With r2SCAN meta-GGA, we obtain for LiZnVO4 (space group R3) (gap: HSE06, wavelength: 589, thickness: 500) a theoretical Kane energy at the minimum direct band gap of 0.04 eV.
Calculations on SrAlH4Cl (space group P3m1) with an estimate of Eu²⁺'s light (r²SCAN+U ΔSCF and a learned potential's force constants, scaled to measurement) yield an estimated Eu²⁺ 5d–4f emission energy of 3.01 eV.
Calculations on NbPt5Si (space group P4/mmm, no. 123) with r2SCAN meta-GGA yield a magnetization M of 0.0 μB per atom.
Calculations on CsZr3TiN5 (space group R3m) with r²SCAN+rVV10 yield an average volume per atom of 13 Å³/atom.
Calculations on indium trihydroxide (space group Cc, no. 9) with r2SCAN meta-GGA yield a magnetization M of 0.0 μB per atom.
Calculations on CsReRuP2 (space group I-4m2, no. 119) with DFT (PBE) yield a magnetization M of 0.0 μB per atom.
Calculations on the MgSnI4(0001) surface (space group P-3m1, no. 164) with r²SCAN+rVV10 yield an IP of 5.5 eV.
With HSE06 hybrid DFT, we obtain for Pb2BI7 (space group P1) a theoretical band-gap energy of 3.3 eV.